First-principles data

[HSE06] WC-type TaAs: mean atomic volume = 17.1 A^3/atom
[LDA] cubic RhCuAl6 in Fm-3m: mean atomic volume = 14.1 A^3/atom
[PBEsol] orthorhombic HfNbSn in Fmm2 (remark: doubtful: it relaxed to a cell whose proportions differ from the given one's by over 8%): mean atomic volume = 19.8 A^3/atom
[r²SCAN+rVV10] rhombohedral ZrTe2 in R-3m, +0.5% isotropic strain within the (0001) plane: mean atomic volume = 32.5 A^3/atom
[PBEsol] monoclinic ScAsO4 in P2/c: mean atomic volume = 10.3 A^3/atom
[SevenNet-l3i5 (machine-learned potential)] tetragonal Mn2P in P4/nmm (remark: not the ground state): mean atomic volume = 11.3 A^3/atom [expt.: Mn2P (P-62m): volume 12.26 Å³/atom (diffraction)]
[r²SCAN] cubic Hf4Au4In3Ga in P-43m: mean atomic volume = 21.6 A^3/atom
[AM05] trigonal Zn2SSe in P3m1: mean atomic volume = 21.4 A^3/atom